* ordered Ba0.75Sr0.25Po (space group Pm-3m): LAK cell volume per atom 47.2 Å³ per atom
* Cs3AlF6 (space group I4/mmm): vdW-DF-cx cell volume per atom 19.7 Å³ per atom; vs expt.: Cs3AlF6 (Fm-3m): volume 20.26 Å³/atom (diffraction)
* ordered MgAl1.5Ga0.5O4 (space group R-3m): SevenNet-0 (machine-learned potential) cell volume per atom 10.0 Å³ per atom
* VPt3 (space group Pm-3m), +3% isotropic strain within the (001) plane: CHGNet 0.3.0 (machine-learned potential) cell volume per atom 15.2 Å³ per atom; vs expt.: unstrained VPt3 (Pm-3m): volume 14.49 Å³/atom (diffraction)
* AuS2Br (space group C2221): r²SCAN+rVV10 cell volume per atom 25.9 Å³ per atom
* TiPt2S5Se (space group Cm): rev-vdW-DF2 cell volume per atom 19.2 Å³ per atom
* TiNi5Cu2 (space group I4/mmm), -1.6% isotropic strain within the (001) plane: GAM cell volume per atom 11.7 Å³ per atom
* SbGaS2Se (space group Cmc21): rev-vdW-DF2 cell volume per atom 25.3 Å³ per atom
* KNbO3 (space group Pm-3m), +0.5% uniaxial strain along [001]: r²SCAN+D3(BJ)-ATM cell volume per atom 12.7 Å³ per atom; vs expt.: unstrained KNbO3 (P4mm): volume 12.98 Å³/atom (diffraction)
* ordered ZrSnS2.5Se1.5 (space group P3m1), P = 2 GPa: PET-MAD-S 1.6+D3(BJ) (machine-learned potential) cell volume per atom 22.7 Å³ per atom
* AlSbSe4 (space group P2/m): rev-vdW-DF2 cell volume per atom 24.1 Å³ per atom
* MgGa2SnO6 (space group R3): r²SCAN cell volume per atom 10.4 Å³ per atom
* AuCd2 (space group Immm): PBEsol cell volume per atom 19.1 Å³ per atom
* C22H14N2O2S (space group C2/c), -0.8% isotropic strain within the (100) plane: r²SCAN+D3(BJ) cell volume per atom 10.1 Å³ per atom; vs expt.: unstrained C22H14N2O2S (C2/c): volume 10.67 Å³/atom (293 K, diffraction)
* ordered PbMg0.5Zn0.5Se2 (space group Pm): PET-MAD-S 1.6 (machine-learned potential) cell volume per atom 31.0 Å³ per atom
* HfPdAu6 (space group C2): MACE-MPA-0 (machine-learned potential) cell volume per atom 17.8 Å³ per atom
* Pt3TeSe3S2 (space group Cm), -3% biaxial strain in the (010) plane: PBEsol cell volume per atom 19.5 Å³ per atom
* InAl3BN5 (space group Cm): r²SCAN cell volume per atom 10.3 Å³ per atom
* CuZn5O6 (space group P3m1): BLYP (remark: doubtful) cell volume per atom 12.7 Å³ per atom
* MoMnAs (space group P-43m), uniaxial strain ∥ [110]: +0.75%: PBEsol cell volume per atom 15.1 Å³ per atom
* SnSeTe (space group C2/m): optB88-vdW cell volume per atom 30.0 Å³ per atom
* InB3SbAs3 (space group P1): LC-ωPBE cell volume per atom 17.2 Å³ per atom
* C4H4S2 (space group P21): HSE06+D3 cell volume per atom 15.1 Å³ per atom
* ZrPt6Al (space group P4/mmm): EAM (force field) cell volume per atom 16.1 Å³ per atom